We ran PBE+D3(BJ) on SnSSe [P3m1] and found that its E_form is -0.45 eV atom⁻¹.

We ran r²SCAN on Ba2 La1 O6 Ta1 [R-3] (remark: doubtful: it includes the strain energy of another functional's geometry) and found that its E_form is -3.39 eV atom⁻¹.

We ran revPBE on O6 Pb2 Sn1 Ti1 [I4mm] (under biaxial strain of +1.5% in the (001) plane) and found that its average volume per atom is 15.7 Å³ per atom.

We ran r²SCAN on Al4 Hf1 O10 Ti1 [Amm2] (+2.4% biaxial strain in (001), no Poisson relaxation) and found that its hole conductivity effective mass (directional harmonic mean) is 1.111 m_e.

When yttrium trihydride [Fm-3m] (under biaxial strain of -2.4% in the (001) plane) is calculated with PET-OMat-S (machine-learned potential), the average volume per atom is 8.6 Å³ per atom. When unstrained YH3 (P-3c1) is measured, the volume is 9.57 Å³/atom (diffraction).

When Cu1 Ir3 Ta1 W1 [R3m] is calculated with MACE-MPA-0 (machine-learned potential), the average volume per atom is 15.1 Å³ per atom.

We ran PET-OMat-S (machine-learned potential) on marcasite-type nickel diantimonide and found that its average volume per atom is 21.5 Å³ per atom. In the lab, it shows a volume of 20.95 Å³/atom (diffraction).

We ran PBE+rVV10L on Mg2STe [P3m1] and found that its calculated bandgap energy is 1.49 eV.